Computed values

Ga<sub>2</sub>Al<sub>2</sub>As<sub>3</sub>Bi (Pm), P dopant on an As site (P<sub>As</sub>) (site 2 of 3), 1 of 12 replaced by PBEsol+D3 (remark: doubtful: it includes the strain energy of another functional's geometry) → substitutional energy -0.1 eV
(11-20) ordered Cd<sub>0.5</sub>Zn<sub>0.5</sub>Te surface (P3m1), 6.8 Å slab by PBE → mean nearest-neighbor separation 2.683 angstrom, film thickness (nucleus to nucleus) 5.030 angstrom, closest atom–atom distance 2.610 angstrom
Al<sub>3</sub>InP<sub>2</sub>Sb<sub>2</sub> (Cm) by PBEsol → orientationally averaged effective hole mass (harmonic average) 0.180 m_e
boron nitride (P-6m2), two-dimensional (2D) nanosheet, number of layers: 2 by rev-vdW-DF2 (remark: without LO-TO splitting) → highest Γ-point phonon frequency 1344 cm⁻¹
ordered W<sub>0.5</sub>Mo<sub>0.5</sub>Se<sub>2</sub>, neutral vacant W site (Va<sub>W</sub>) in a sheet, calculated in a cell of 36 atoms by r2SCAN (remark: doubtful: the moment doesn't fit the electron count, so bands are partly filled on this k-mesh) → total spin magnetic moment of the cell 3.05 μ_B, highest spin magnetic moment among all atomic sites 0.296 μ_B
NbCoSn (F-43m) by PBEsol → V/N 17 Å³ per atom; vs observed: volume = 17.53 Å³/atom (diffraction)
FeAl (Pm-3m), (110) surface, 6.1 Å film by optB86b-vdW → magnetic moment per atom 0.8 μ_B/atom
Cs<sub>2</sub>Pb<sub>2</sub>Cl<sub>5</sub>F (Amm2) by PBE → average nearest-neighbor distance around Cl (CN = 2) 2.908 angstrom
palladium diarsenide (I4/mmm), neutral vacant As site (Va<sub>As</sub>), supercell size: 27 atoms, chemical potential limit: As-rich by TPSS (remark: doubtful: it includes the strain energy of another functional's geometry) → defect formation enthalpy ΔH<sub>f</sub> -0.2 eV
tin dioxide (P3<sub>1</sub>21) by PBEsol → E<sub>f</sub> -1.4 eV/atom; vs observed: SnO2 (tetragonal, P42/mnm): formation enthalpy = -577.6 kJ/mol (298.15 K)
MoW5C3Si3 (P31m) by PBEsol → electronic DOS in a window of about ±0.4 eV centered on the Fermi energy 0.402 states/eV per atom, energy relative to the composition-weighted average of Mo<sub>2</sub>CSi and W<sub>2</sub>CSi in their P-6m2 forms -1.985 meV atom⁻¹
(10-10) tantalum nitride surface (P6<sub>3</sub>/mmc), 10.0 Å slab by r²SCAN+rVV10 → electronic DOS in a window of about ±0.2 eV centered on the Fermi energy 0.342 states/eV per atom
RhPt (R-3m), (11-20) surface, 5.5 Å film by PBEsol → electronic DOS in a window of about ±0.2 eV centered on the Fermi energy 2.017 states/eV per atom
(100) B<sub>3</sub>As<sub>2</sub>Sb surface (Imm2), 6.9 Å slab by HSE06@PBE → theoretical minimum direct band gap 1.375 eV
BaCaLiMgZn2 (Pm) by PBE → density 3.610 g/cm³, mean nearest-neighbor separation 3.057 angstrom, length of lattice vector a 6.032 angstrom, b-axis lattice constant 9.687 angstrom, cell parameter along the c axis 6.117 angstrom, conventional unit-cell parameter β 119.1 °
diamond (carbon) by LAK → V/N 6 Å³ per atom; vs observed: volume = 5.67 Å³/atom (313 K, diffraction)